* Co2OsAl3 (P-3m1): r2SCAN meta-GGA (remark: the magnetic order is undecided) maximum local moment m_max 0.25 μ_B, magnetic polarization J 0.00 T, absolute spin polarisation at the Fermi level 0.00 %, energy by which FM order is favored over the best competing order -1 meV per magnetic atom
* ZrFeGe2 (Pbam): r2SCAN meta-GGA maximum local moment m_max 2.56 μ_B, magnetic polarization J 0.00 T, absolute spin polarisation at the Fermi level 0.00 %, energy by which FM order is favored over the best competing order -30 meV per magnetic atom
* V2Ni3Si (P6_3/mmc): r2SCAN meta-GGA maximum local moment m_max 1.28 μ_B, magnetic polarization J 0.64 T, absolute spin polarisation at the Fermi level 2 %, energy by which FM order is favored over the best competing order 9.9 meV per magnetic atom
* VWTe4 (Pmn2_1): r²SCAN+rVV10 maximum local moment m_max 0.59 μ_B, magnetic polarization J 0.00 T, absolute spin polarisation at the Fermi level 0.00 %, energy by which FM order is favored over the best competing order -11 meV per magnetic atom
* ScHf2Ge4VSe12 (Pm): r²SCAN+rVV10 (remark: the magnetic order is undecided) maximum local moment m_max 1.19 μ_B, magnetic polarization J 0.00 T, absolute spin polarisation at the Fermi level 0.00 %, energy by which FM order is favored over the best competing order -4 meV per magnetic atom
* Fe20Ge3B6 (Fm-3m): r2SCAN meta-GGA maximum local moment m_max 2.66 μ_B, magnetic polarization J 1.83 T, absolute spin polarisation at the Fermi level 58 %, energy by which FM order is favored over the best competing order 131 meV per magnetic atom
* GdNi4Si (Cmmm): DFT (PBEsol) (remark: the magnetic order is undecided) maximum local moment m_max 6.90 μ_B, magnetic polarization J 0.00 T, absolute spin polarisation at the Fermi level 0.00 %, energy by which FM order is favored over the best competing order -2 meV per magnetic atom; vs experiment: saturation moment per atom 1.2 μB (powder, 5 K, magnetisation in 50 kOe)
* NbNi (R-3m): r2SCAN meta-GGA (remark: the magnetic order is undecided) maximum local moment m_max 0.52 μ_B, magnetic polarization J 0.00 T, absolute spin polarisation at the Fermi level 0.00 %, energy by which FM order is favored over the best competing order -2 meV per magnetic atom